Computed values

PBEsol gives tetragonal ZrNbC2 [P4/nmm, no. 129] an atomic volume of 11.8 Å³/atom.

MS2 gives rocksalt InN an atomic volume of 12.5 Å³/atom. When InN (P63mc) is measured, the volume is 15.39 Å³/atom (diffraction).